DFT results

Formula & Space group & System & Method & Remark & Result & lab value \\
\hline
ordered GeS0.5Te0.5(0 1 0) & Cm & 16.1 Å thick film & PBE & - & electron affinity 4.02 eV & - \\
B20 AlPt(0 0 1) & - & 9.8 Å thick film & WC & - & theoretical band gap 0.00 eV & bulk AlPt (cubic chiral B20 (FeSi type), P213): band gap 0 eV (metallic, no gap) \\
Al10WNb & P312 & Nb_Al (q = 0) defect (site 1 of 5), cell size N_atoms = 36 & LDA & - & density of states within about 0.4 eV of the Fermi level 0.255 states/eV per atom & - \\
Ta2Co & I4/mcm & (101) surface, 9.7 Å film & PBE & - & density of states within about 0.2 eV of the Fermi level 1.091 states/eV per atom & - \\
Hf2CO & R-3m & - & PBEsol & - & lattice constant a 3.229 Å; lattice constant c 15.92 Å & - \\
Ni3TeP3Cl3 & R3 & - & LDA & - & density of states within about 0.2 eV of the Fermi level 0.640 states/eV per atom & - \\
TaMoS4 & P-3m1 & Sb substituting for S (site 1 of 4), 1 in 24 & PET-OMAD-S (machine-learned potential) & doubtful: it includes the strain energy of another functional's geometry & substitution energy 2.24 eV & - \\
nickel monoboride & - & film, in (001) orientation,, thickness of about 9 Å, with substitution of the outermost B by P & LDA & - & density of states within about 0.2 eV of the Fermi level 0.315 states/eV per atom & - \\
Ga3K & Fm-3m & - & MACE-MPA-0 (machine-learned potential) & - & formation energy 0.11 eV/atom & - \\
Cd2P3Cl & C2/c & - & PET-OMat-S (machine-learned potential) & - & formation energy -0.41 eV/atom & - \\
HgZnCd2Se4 & Pc & - & PBE & - & formation energy -0.53 eV/atom & - \\
FeCrN2 & P3m1 & - & PBE & - & lattice constant a 3.022 Å; lattice constant c 5.085 Å & - \\
Ga3PAs2 & Imm2 & (010) surface, 5.9 Å film & HSE06@PBE & - & ionization potential 5.54 eV & - \\
FeLaSi & P4/nmm & La_i (q = 0) defect, 24 atoms per supercell, pure elements as reference & PBE & doubtful: it includes the strain energy of another functional's geometry & formation energy 3.35 eV & - \\
AlInPSb & R3m & - & mBJ & - & theoretical widest gap near the Fermi level 0.872 eV; theoretical gap between filled and empty levels 0.872 eV & - \\
C40 vanadium disilicide(0001) & P6_222 & 10.5 Å thick film & PBEsol & - & magnetic moment 0.18 μB/atom & - \\